Simulation summary

## GaMnSi [P4/nmm]
DFT (PBE) results
maximum local moment m_max: 1.60 μ_B
spontaneous magnetization: 0.44 T
magnitude of the spin polarization at the Fermi level: 64 %
energy change from FM to the most stable non-FM ordering: 10 meV per magnetic atom

## F18Na5Ni3 [C2]
HSE06 hybrid DFT results
maximum local moment m_max: 0.47 μ_B
spontaneous magnetization: 0.03 T

## Ba2VSi2O7I [P4bm]
r2SCAN+U results
maximum local moment m_max: 1.51 μ_B
spontaneous magnetization: 0.00 T
energy change from FM to the most stable non-FM ordering: -5 meV per magnetic atom

## MnO5Sr4 [R-3m]
r2SCAN meta-GGA results
maximum local moment m_max: 4.30 μ_B
spontaneous magnetization: 0.00 T
energy change from FM to the most stable non-FM ordering: -68 meV per magnetic atom

## FeCoPt2 [P4/mmm]
DFT (PBE) results
maximum local moment m_max: 3.09 μ_B
spontaneous magnetization: 1.18 T
magnitude of the spin polarization at the Fermi level: 45 %
energy change from FM to the most stable non-FM ordering: 9 meV per magnetic atom

## CrCsF3 [C2/c]
r2SCAN+U results
maximum local moment m_max: 3.04 μ_B
spontaneous magnetization: 0.00 T
energy change from FM to the most stable non-FM ordering: -31.2 meV per magnetic atom

## Cl6CrLiMn [R3]
r2SCAN meta-GGA results
maximum local moment m_max: 4.42 μ_B
spontaneous magnetization: 0.12 T
energy change from FM to the most stable non-FM ordering: -14.9 meV per magnetic atom

## CoCuO3 [R-3]
r2SCAN+rVV10 results
maximum local moment m_max: 0.83 μ_B
spontaneous magnetization: 0.00 T
energy change from FM to the most stable non-FM ordering: -31.4 meV per magnetic atom

## Cr5CsS6Te2 [C2/m]
r2SCAN meta-GGA results
maximum local moment m_max: 2.81 μ_B
spontaneous magnetization: 0.57 T
energy change from FM to the most stable non-FM ordering: 0.0 meV per magnetic atom

## CuFe2NaTe4 [Cm]
r2SCAN meta-GGA results
maximum local moment m_max: 3.37 μ_B
spontaneous magnetization: 0.00 T
energy change from FM to the most stable non-FM ordering: -310 meV per magnetic atom

## FeK2Mn2S4 [Ibam]
r2SCAN+rVV10 results
maximum local moment m_max: 3.92 μ_B
spontaneous magnetization: 0.00 T
energy change from FM to the most stable non-FM ordering: -308.3 meV per magnetic atom

## Y2CuGa [Amm2]
r2SCAN meta-GGA results
maximum local moment m_max: 0.07 μ_B
spontaneous magnetization: 0.05 T
magnitude of the spin polarization at the Fermi level: 25 %
energy change from FM to the most stable non-FM ordering: 3 meV per magnetic atom

## CrO6OsPb2 [R-3]
r2SCAN+rVV10 results
maximum local moment m_max: 2.25 μ_B
spontaneous magnetization: 0.00 T
energy change from FM to the most stable non-FM ordering: -229 meV per magnetic atom

## manganous oxide [P4_2/mnm]
r2SCAN meta-GGA results
maximum local moment m_max: 3.87 μ_B
spontaneous magnetization: 0.00 T
energy change from FM to the most stable non-FM ordering: -199 meV per magnetic atom
measured: MnO (rhombohedrally distorted rocksalt, antiferromagnetic, Fm-3m): ordered moment 4.55 μB (for Mn, 7.7 K, neutron powder diffraction)

## CoPt3 [Pm-3m]
r2SCAN meta-GGA results
maximum local moment m_max: 2.30 μ_B
spontaneous magnetization: 0.62 T
magnitude of the spin polarization at the Fermi level: 8 %
energy change from FM to the most stable non-FM ordering: 50 meV per magnetic atom
measured: ordered moment 1.64 μB (for Co, polarized neutron diffraction), saturation magnetisation 0.377 T

## berdesinskiite (O5TiV2)
r2SCAN meta-GGA results
maximum local moment m_max: 1.38 μ_B
spontaneous magnetization: 0.00 T
energy change from FM to the most stable non-FM ordering: -1 meV per magnetic atom

## Co3Fe8O16Zn [P-4m2]
r2SCAN+U results
maximum local moment m_max: 4.01 μ_B
spontaneous magnetization: 1.20 T
energy change from FM to the most stable non-FM ordering: -77 meV per magnetic atom

## F2Mn2O [Cc]
r2SCAN meta-GGA results
maximum local moment m_max: 4.02 μ_B
spontaneous magnetization: 0.00 T
energy change from FM to the most stable non-FM ordering: -102 meV per magnetic atom

## Cl8Fe6O5 [Cm]
r2SCAN+U results
maximum local moment m_max: 3.89 μ_B
spontaneous magnetization: 0.00 T
energy change from FM to the most stable non-FM ordering: -147.3 meV per magnetic atom

## CrLiMg6O8 [P4/mmm]
r2SCAN+U results
maximum local moment m_max: 2.46 μ_B
spontaneous magnetization: 0.00 T
energy change from FM to the most stable non-FM ordering: -49 meV per magnetic atom

## CaMo6S6Se2 [R-3]
r2SCAN meta-GGA results
remark: the magnetic order is undecided
maximum local moment m_max: 0.14 μ_B
spontaneous magnetization: 0.06 T
magnitude of the spin polarization at the Fermi level: 15 %
energy change from FM to the most stable non-FM ordering: 2 meV per magnetic atom

## Mg2Mn3N10Si5 [P1]
r2SCAN meta-GGA results
remark: the magnetic order is undecided
maximum local moment m_max: 3.72 μ_B
spontaneous magnetization: 0.28 T
energy change from FM to the most stable non-FM ordering: -348 meV per magnetic atom

## CrO4Ti [Cmmm]
r2SCAN+rVV10 results
maximum local moment m_max: 1.83 μ_B
spontaneous magnetization: 0.39 T
magnitude of the spin polarization at the Fermi level: 100 %
energy change from FM to the most stable non-FM ordering: 24 meV per magnetic atom

## gadolinium copper oxide [I4/mmm]
r2SCAN+rVV10 results
maximum local moment m_max: 6.84 μ_B
spontaneous magnetization: 0.00 T
energy change from FM to the most stable non-FM ordering: -27 meV per magnetic atom